At the GLLB-SC level, AuBiS2 [R-3m] (+0.75% biaxial strain in the (0001) plane) shows a calculated smallest direct gap of 2.704 eV.

According to rVV10, BiRhI$_{6}$ [C2] (-2.25% uniaxial strain along [100]) has a calculated smallest direct gap of 1.066 eV.

At the HSE06+D3(BJ) level, Al2SSe2 [Imm2] shows a calculated smallest direct gap of 3.214 eV.

At the WC level, MgCd$_{3}$Te$_{4}$ [Pmm2] (+3.6% shear strain between [001] and [010]) shows a calculated smallest direct gap of 0.984 eV.

According to r²SCAN, KCuCl$_{2}$ [R-3m] (+2% biaxial strain in the (0001) plane) has a calculated smallest direct gap of 3.558 eV.

According to GGA-PBEsol, Cs$_{3}$KLi$_{2}$P$_{2}$ [Pm] (+2.25% shear strain between [001] and [010]) has a calculated smallest direct gap of 1.040 eV.

At the LDA level, Sb$_{2}$Se$_{2}$Te [R-3m] (-2% uniaxial strain along [0001]) (remark: doubtful: the gap is so narrow that the bands may be crossed or inverted) shows a calculated smallest direct gap of 0.064 eV.

According to HSE06, MgH$_{4}$O$_{2}$Br$_{2}$ [C2/m] (on the lattice of MgH4O2I2) has a calculated smallest direct gap of 5.183 eV.

At the AK13 level, Zn$_{5}$S$_{2}$Se$_{2}$Te [R3m] shows a calculated smallest direct gap of 1.635 eV.

At the HSE06 level, Cs$_{2}$SeCl$_{4}$Br$_{2}$ [I4/mmm] (-1.5% biaxial strain in the (001) plane) shows a calculated smallest direct gap of 3.215 eV.

At the DSH level, MgTe [R-3m] shows a calculated smallest direct gap of 3.663 eV. Experimentally, MgTe (zincblende, F-43m) has a band gap of 3.4 eV (direct, low temperature).

At the rVV10 level, HfSSe [P3m1] (-2.4% biaxial strain in the (0001) plane, other dimensions held) (remark: doubtful: the gap is so narrow that the bands may be crossed or inverted) shows a calculated smallest direct gap of 0.930 eV.

At the GW (G₀W₀@r2SCAN) level, polar orthorhombic HfO$_{2}$ [Pca2$_{1}$] (-1.5% uniaxial strain along [001]) shows a calculated smallest direct gap of 6.524 eV. In the lab, unstrained HfO2 (phase not stated) shows a smallest direct gap of 5.9 eV.

At the DD-RSH-CAM level, AlNH$_{2}$ [P3m1] shows a calculated smallest direct gap of 7.736 eV.

According to HSE06, ScInAl$_{2}$N$_{4}$ [P-4m2] (+1.2% biaxial strain in the (100) plane) has a calculated smallest direct gap of 3.009 eV.

At the GGA-PBEsol level, wurtzite InP [P63mc] (-1.5% biaxial strain in the (10-10) plane) shows a calculated smallest direct gap of 0.689 eV. Measurements on InP (P63mc) find a band gap of 1.42 eV (nanostructure, 300 K, photoluminescence).

According to HSE06, AgNaSn$_{2}$Cl$_{6}$ [R3] has a calculated smallest direct gap of 4.464 eV.

At the HSE06 level, CdHg2Zn2Te5 [R3m] shows a calculated smallest direct gap of 0.870 eV.

According to GW (G₀W₀@r2SCAN), Sr$_{2}$H$_{4}$SeS$_{3}$ [Cm] (-3% uniaxial strain along [001]) has a calculated smallest direct gap of 5.601 eV.

According to HSE06, LiBa2O6I [Fm-3m] has a calculated smallest direct gap of 4.411 eV.

According to LDA, K$_{2}$SnZn$_{2}$Te$_{4}$ [C2/m] has a calculated smallest direct gap of 0.795 eV.

According to optPBE-vdW, Al$_{2}$Tl$_{2}$SSe$_{3}$ [P3m1] (remark: doubtful: the gap is so narrow that the bands may be crossed or inverted) has a calculated smallest direct gap of 1.283 eV.

At the MN15 level, h-BN [P63/mmc] (+2.4% biaxial strain in the (0001) plane) shows a calculated smallest direct gap of 7.364 eV. In experiments on BN (hexagonal (h-BN), P63/mmc), the smallest direct gap is 6.45 eV (film, doped, 300 K, photocurrent excitation spectroscopy).

According to HSE03, SrAu$_{2}$Te$_{2}$ [I4/mmm] has a calculated smallest direct gap of 0.258 eV.

At the DSH level, KNa$_{2}$Au$_{3}$P$_{2}$ [R-3m] (+3% shear strain between [1-100] and [0001]) shows a calculated smallest direct gap of 1.487 eV.

At the DD-r2SCANH+SOC level, Cs$_{3}$Ag$_{2}$Cl$_{2}$Br$_{3}$ [I4/mmm] (+2% uniaxial strain along [110], other dimensions held) shows a calculated smallest direct gap of 5.653 eV.

At the rMGGAC level, K$_{5}$AuP$_{2}$ [R-3m] shows a calculated smallest direct gap of 1.874 eV.

According to DD-r2SCANH, BiVO$_{4}$ [C2] has a calculated smallest direct gap of 5.365 eV and a median energy of the optical transitions of 8.933 eV.

At the HSE06 level, GeSi$_{5}$ [Imm2] shows a calculated smallest direct gap of 1.612 eV.

At the HSE06 level, Mg3Zn2O5 [R-3m] shows a calculated smallest direct gap of 4.711 eV.

At the vdW-DF2 level, ZrS2 [R-3m] (-3% biaxial strain in the (0001) plane) shows a calculated smallest direct gap of 1.560 eV.

At the GGA-PBEsol level, CaSb$_{2}$SnO$_{6}$ [R3] (+2.25% shear strain between [1-100] and [0001]) shows a calculated smallest direct gap of 3.125 eV.